{"compound": "Si2CSn", "space_group": "Cm", "method": "DFT (r2SCAN)", "E_form [eV/atom]": 0.35}
{"compound": "Ag2Cd", "space_group": "Immm, no. 71", "method": "vdW-DF-cx", "remark": "doubtful: it includes the strain energy of another functional's geometry", "E_form [eV/atom]": -0.04}
{"compound": "BaTaSbO6", "space_group": "P312, no. 149", "method": "SevenNet-0 (machine-learned potential)", "E_form [eV/atom]": -2.48}
{"compound": "LiCuClBr", "space_group": "P3m1, no. 156", "method": "DFT (r2SCAN)", "E_form [eV/atom]": -1.19}
{"compound": "GeSi5", "space_group": "C2/m, no. 12", "method": "DFT (PBEsol)", "remark": "doubtful: it includes the strain energy of another functional's geometry", "E_form [eV/atom]": 0.01}
{"compound": "Cu4Cd2Sn2Te7S", "space_group": "Cm", "method": "PET-OMAD-S (machine-learned potential)", "E_form [eV/atom]": -0.18}
{"compound": "Cu2HfP2", "space_group": "P-3m1, no. 164", "method": "PET-OMAD-S (machine-learned potential)", "E_form [eV/atom]": -0.67}
{"compound": "HfTiV2O8", "space_group": "P1, no. 1", "method": "DFT (PBEsol)", "E_form [eV/atom]": -2.88}
{"compound": "WRh3", "space_group": "P63/mmc", "method": "PET-OMAD-S (machine-learned potential)", "E_form [eV/atom]": -0.31}
{"compound": "Hf4Tl2Sn", "space_group": "Cmmm, no. 65", "method": "DFT-LDA", "remark": "doubtful: it includes the strain energy of another functional's geometry", "E_form [eV/atom]": -0.02}
{"compound": "AlIn3", "space_group": "Pm-3m, no. 221", "method": "TPSS", "E_form [eV/atom]": 0.13}
{"compound": "ZrTi", "space_group": "C2/m, no. 12", "method": "LAK", "remark": "doubtful: it includes the strain energy of another functional's geometry", "E_form [eV/atom]": 0.09}
{"compound": "4H-tin(IV) sulfide", "expt.": "SnS2 (P-3m1): formation enthalpy = -40 kcal/mol (298 K)", "method": "DFT-LDA", "remark": "doubtful: it includes the strain energy of another functional's geometry", "E_form [eV/atom]": -0.50}
{"compound": "CoAg2Sn2", "space_group": "P-6m2, no. 187", "method": "DFT (PBEsol)", "E_form [eV/atom]": -0.03}
{"compound": "CuSbS2", "space_group": "Pmn21", "expt.": "CuSbS2 (Pnma): formation enthalpy = -126.9 kJ/mol (powder, 298 K, EMF with a Cu+ solid electrolyte)", "method": "PET-MAD-S 1.6 (machine-learned potential)", "remark": "doubtful: it relaxed to a cell whose proportions differ from the given one's by over 8%", "E_form [eV/atom]": -0.28}
{"compound": "FeAl2B6", "space_group": "R-3m, no. 166", "method": "DFT (PBE)", "E_form [eV/atom]": -0.07}
{"compound": "TiIrSi2", "space_group": "Pmc2_1, no. 26", "method": "DFT (r2SCAN)", "E_form [eV/atom]": -0.55}
{"compound": "InCu3O2", "space_group": "P2, no. 3", "method": "DFT (PBEsol)", "remark": "doubtful", "E_form [eV/atom]": -0.43}
{"compound": "alpha-stannous oxide", "space_group": "P4/nmm, no. 129", "system": "two-dimensional crystal, 1 layer", "method": "r²SCAN+D3(BJ)", "E_form [eV/atom]": -1.32}
{"compound": "AlGa3P4", "space_group": "P-43m, no. 215", "method": "SCAN", "E_form [eV/atom]": -0.53}
{"compound": "MnNi3Al4", "space_group": "P4/mmm, no. 123", "method": "DFT (PBE)", "remark": "doubtful: it includes the strain energy of another functional's geometry", "E_form [eV/atom]": -0.54}
{"compound": "rhombohedral BiAlO3", "space_group": "R3c, no. 161", "method": "MS2", "remark": "doubtful: it includes the strain energy of another functional's geometry", "E_form [eV/atom]": -2.27}
{"compound": "CaMg3F8", "space_group": "Pm-3m, no. 221", "method": "DFT (PBE)", "E_form [eV/atom]": -3.46}
{"compound": "Sn2S3Se", "space_group": "Pmc2_1, no. 26", "method": "PBE+D3(BJ)", "E_form [eV/atom]": -0.48}
{"compound": "KRbHfCl6", "space_group": "F-43m, no. 216", "method": "DFT (r2SCAN)", "E_form [eV/atom]": -2.28}
{"compound": "AgP2VSe6", "space_group": "C2, no. 5", "method": "r²SCAN+D3(BJ)", "remark": "doubtful: the run may have ended in a false, metastable or unconverged electronic or spin state", "E_form [eV/atom]": -0.36}
{"compound": "Ba2SrHf3O9", "space_group": "Cmmm, no. 65", "method": "LAK", "remark": "doubtful: it includes the strain energy of another functional's geometry", "E_form [eV/atom]": -3.76}
{"compound": "niobium diantimonide (NbSb2)", "space_group": "C2/m, no. 12", "method": "PET-OMAD-S (machine-learned potential)", "E_form [eV/atom]": -0.33}
{"compound": "AlBAs2", "space_group": "C2/m, no. 12", "method": "PET-MAD-S 1.6 (machine-learned potential)", "E_form [eV/atom]": -0.06}
{"compound": "In3AlP4", "space_group": "Amm2, no. 38", "method": "PW91", "remark": "doubtful: it includes the strain energy of another functional's geometry", "E_form [eV/atom]": -0.33}
{"compound": "scandium orthotantalate (ScTaO4)", "space_group": "Cmc2_1, no. 36", "method": "DFT (r2SCAN)", "remark": "doubtful: it includes the strain energy of another functional's geometry", "E_form [eV/atom]": -3.36}
{"compound": "Bi4Sb2Te9", "space_group": "Cm, no. 8", "system": "two-dimensional crystal, 1 layer", "method": "PBE+D3(BJ)", "E_form [eV/atom]": -0.11}